Formula  Space group  measured  Method  Shear modulus μ [GPa]  Young's modulus E [GPa]
Zr6Ba6TlSbO21  R-3  -  r2SCAN  99  247
Mo3Zn2O8  P63mc  -  r2SCAN+U  75  199
Ti2BiAgO6  R3  -  r2SCAN  30  83
Mo3MnZnO8  P63mc  -  r2SCAN+U  60  162
PrVO4  P21/c  -  r2SCAN+U  46  121
Sn2CdO5  Cmcm  -  r2SCAN+rVV10  43  118
Ge3Te2Cl6  P-3  -  r2SCAN+rVV10  4  10
WC-type molybdenum mononitride  -  MoN (P63mc): shear modulus = 190 GPa (ultrasonic sound velocities)  r2SCAN+rVV10  186  479
Bi3TlTe2I6  P-1  -  r2SCAN+rVV10  7  18
Cd3Hg3CsGeAs3Se12  R3  -  r2SCAN+rVV10  11  30
clausthalite (lead selenide)  -  shear modulus = 25.9 GPa (clausthalite), Young's modulus = 64.3 GPa (polycrystal, resonant ultrasound spectroscopy)  r2SCAN+rVV10  31  77
LuSbS3  Pnma  -  r2SCAN+rVV10  22  56
Pd3Pb2Sb  P63/mmc  -  PBEsol  25  69
Cd5MgAs4  I41/a  -  r2SCAN+rVV10  22  57
Ca2Na5N  R-3m  -  r2SCAN  7  18
CoBO3  R-3c  -  r2SCAN+U  162  397
NiLi2GeO4  P4122  -  r2SCAN  90  224
In3K3Si20  Pm-3n  -  r2SCAN  45  111
Pt3Pd3Mo  P63/m  -  r2SCAN  78  212
Sn4Cu6Si6P12S  I-43m  -  r2SCAN  34  90
AuFeLi2O4  P2/m  -  r2SCAN+U  44  115
Sc4SiPS2  I4/mmm  -  PBEsol  64  159
Cu2Mg  P63/mmc  Cu2Mg (Fd-3m): shear modulus = 36 GPa (Voigt average from measured stiffnesses)  r2SCAN  42  111
Co4PtGa5  P4/m  -  r2SCAN  77  203